DFT results

In the lab, unstrained PbTiO3 (P4mm) shows a volume of 12.63 Å³/atom (diffraction). Calculations on tetragonal perovskite PbTiO3 (ε_biax = +2.4% in the (001) plane) with PET-MAD-S 1.6 (machine-learned potential) yield a volume of 12.9 Å³ per atom.
With GGA-PBE, we obtain for Ga2NP in No. 156 (ordered, space group P3m1, 50% unlike pairs) a volume of 16.1 Å³ per atom.
In experiments on unstrained ZnS (F-43m), the volume is 19.78 Å³/atom (diffraction). Calculations on zinc-blende ZnS in F-43m (+2.4% uniaxial strain along [111]) with GGA-PBEsol yield a volume of 19.5 Å³ per atom.
Experimentally, unstrained ZrSiO4 (I41/amd) has a volume of 10.99 Å³/atom (diffraction). With SevenNet-0 (machine-learned potential), we obtain for ZrSiO4 in No. 186 (ε_biax = +1% in the (0001) plane) a volume of 24.2 Å³ per atom.
Calculations on CuMnSb in I-4m2 (+1% biaxial strain in the (100) plane) with MACE-MPA-0 (machine-learned potential) yield a volume of 19.2 Å³ per atom.
Calculations on InGaAlN3 in No. 156 (ε_biax = -1.5% in the (0001) plane) with GGA-PBEsol yield a volume of 12.1 Å³ per atom.
Calculations on CdZn2S3 in P3m1 (+1.6% biaxial strain in the (0001) plane) with PET-OMat-S (machine-learned potential) yield a volume of 22.6 Å³ per atom.
With GGA-PBE, we obtain for Be3AlPBi2 in No. 187 (P = 8 GPa) a volume of 18.1 Å³ per atom.
With SevenNet-l3i5 (machine-learned potential), we obtain for Ag2BiPO6 in R3 (-1.2% uniaxial strain along [0001]) a volume of 13.3 Å³ per atom.
With GGA-PBE, we obtain for AuPb2Si2 in No. 41 a volume of 23.7 Å³ per atom.
Experiment gives Hf2Cu (I4/mmm) a volume of 18.64 Å³/atom (diffraction). Calculations on C11b Hf2Cu with SevenNet-l3i5 (machine-learned potential) yield a volume of 18.7 Å³ per atom.
With PBE+D3(BJ), we obtain for NbCl2Br2 in No. 8 a volume of 26.6 Å³ per atom.